compound; space group; system; method; remark; result; measured
PtNi4Si10; R-3m; -; SevenNet-0 (machine-learned potential); -; lowest optical phonon frequency at Γ (imaginary shown as negative) 25.72 cm^-1; -
AgVW2O8; C2/c; -; PBE+U; -; maximum spin magnetic moment on a single atom 1.870 μB; -
Mg3Bi2; Pn-3m; -; PET-OMAD-S (machine-learned potential); without LO-TO splitting; highest Γ-point phonon frequency 271 cm^-1; -
α-cristobalite-type CO2; -; at 6 gigapascals; PBEsol; -; volume 7 A^3/atom; CO2 (Pa-3) at ambient pressure: volume 14.82 Å³/atom (150 K, diffraction)
BeMnSbCl; Cm; -; LDA; -; "DOS within ~0.2 eV of E_F 0.160 states/eV per atom; maximum spin magnetic moment on a single atom 4.190 μB"; -
Ba3HfPb2O9; P4/mmm; -; MACE-MPA-0 (machine-learned potential); without LO-TO splitting; highest Γ-point phonon frequency 651 cm^-1; -
Pt2Si; P63/mmc; -; LDA; -; DOS within ~0.2 eV of E_F 0.412 states/eV per atom; -
In2TeSe; R3m; -; PBE+D3(BJ); -; "elastic tensor component C44 11.04 GPa; VRH Poisson's ratio 0.262"; -